Calculated properties

15R-CSi, uniaxial strain ∥ [11-20]: -1.6%
functional: GGA-PBEsol
energy relative to the unstrained structure: 3.956 meV atom⁻¹
uniaxial stress (+ tensile, − compressive): -7.747 GPa

L12 Ni3Pd (Pm-3m)
functional: GGA-PBEsol
magnetic moment per atom: 0.59 μB/atom
lab value: Ni0.75Pd0.25 (alloy, Fm-3m): saturation moment per atom = 0.59 μB

SiGe (P63mc)
functional: PET-MAD-S 1.6 (machine-learned potential)
remark: without LO-TO splitting
top zone-centre optical mode: 412 cm⁻¹
lab value: Si0.5Ge0.5 (diamond-type random alloy, Fd-3m): highest zone-centre phonon = 490 cm⁻¹ (film, 300 K, Raman scattering)

Al3As4Ga2InSb2 (Cm), uniaxial strain ∥ [100]: -3%
functional: r²SCAN
energy relative to the unstrained structure: 7.114 meV atom⁻¹
uniaxial stress (+ tensile, − compressive): -2.924 GPa

VW2Zr (P4/mmm)
functional: SevenNet-l3i5 (machine-learned potential)
remark: doubtful: it relaxed to a cell whose proportions differ from the given one's by over 8%; without LO-TO splitting
top zone-centre optical mode: 292 cm⁻¹

rhombohedral KNbO3 (R3m), +1% biaxial strain in the (11-20) plane
functional: r2SCAN+D3(BJ)
min. optical phonon freq. at Γ (imag. as negative): 178.5 cm⁻¹
⟨ε∞⟩: 4.873
directionally averaged long-wavelength refractive index: 2.208
lab value: unstrained KNbO3 (Amm2): electronic permittivity = 4.69, refractive index = 2.3

ordered W0.5Mo0.5Co (Cmmm)
functional: r²SCAN
crystal density: 12.94 g/cc
mean nearest-neighbour distance: 2.616 angstrom
unit cell dimension a: 5.274 angstrom
b-axis length: 7.342 angstrom
c-axis lattice parameter: 2.636 angstrom
⟨dNN⟩ (W site, 12-fold coordination): 2.623 angstrom

AgCl6IrK2 (P-3m1)
functional: GGA-PBEsol
remark: without LO-TO splitting
top zone-centre optical mode: 323 cm⁻¹

GeMoO6SiSn (R3)
functional: rVV10
heat of formation: -1.86 eV atom⁻¹

Sc2Pd2Zn (Immm)
functional: GGA-PBEsol
min. optical phonon freq. at Γ (imag. as negative): 77.58 cm⁻¹
electron-phonon coupling parameter: 0.375
electronic mean free path at T = 300 K: 5.344 nm

CuPt-ordered Ga0.5Al0.5As, external pressure of 1.5 GPa
functional: r²SCAN
atomic volume: 22.4 Å³/atom

CaLu2NSb (P4/mmm)
functional: PET-MAD-S 1.6 (machine-learned potential)
heat of formation: -1.18 eV atom⁻¹